DFT results

At the PBEsol level, the neutral V_{Al} defect (site 5 of 6) in Al12NbTa2W (space group Pmmm) (cell size N_atoms = 32) shows a density of states within about 0.4 eV of the Fermi level of 0.244 states/eV per atom. According to r2SCAN+D3(BJ)-ATM, a neutral Li interstitial in NbP (space group I41md) (36-atom cell, P-rich) has a formation energy of 0.78 eV. At the PBEsol level, NiPtSi (space group I-4m2) (remark: without LO-TO splitting) shows a highest zone-center phonon frequency of 373 cm⁻¹. At the r²SCAN level, a (010) slab of AlAs3Ga2 (space group Cmc21) (thickness t = 6.9 Å) shows a mean distance to the nearest neighbour of 2.401 Å, a distance between the film's outermost nuclei of 5.154 Å and a shortest distance between two atoms of 2.357 Å. At the LDA level, Te substituting for S in β-HgS (space group F-43m) (1 in 16) shows a substitution energy of 0.42 eV. According to PBE+D3, Ag3Br2I (space group I4/mmm) (remark: doubtful) has a mean electron effective mass of 0.34 electron masses. At the r²SCAN level, the N_{O} defect in corundum-type O3Rh2 (16.7% N-doped) shows a lattice constant a of 5.182 Å, a lattice constant c of 13.64 Å, a mean distance from the doped site to its 4 nearest neighbours of 1.994 Å and a change in volume per atom of -0.686 %. At the PBEsol level, a (110) slab of BiLiPd2 (space group P4/mmm) (thickness t = 7.2 Å) shows a surface energy of 0.73 J/m². At the r²SCAN level, HfWCGe (space group R3m) shows a lattice constant a of 3.264 Å and a lattice constant c of 18.98 Å. At the LDA level, a sheet of CdSiSeTe2 (space group R3m) (1 layer) (remark: doubtful) shows a work function of 4.83 eV. At the HSE06@PBE level, a (010) slab of ordered Ga0.75In0.25N (space group Cm) (thickness t = 6.6 Å) shows a calculated smallest direct gap of 2.207 eV. Experimentally, Ga0.75In0.25N (alloy, P63mc) has a band gap of 2.55 eV (film, 105 nm, 295 K, optical transmission). According to LDA, the Te_{Br} defect in BiBr3 (space group P-31m) (5.56% Te-doped) has a net spin moment of the cell of 1 μB and a largest spin moment on one atom of 0.656 μB.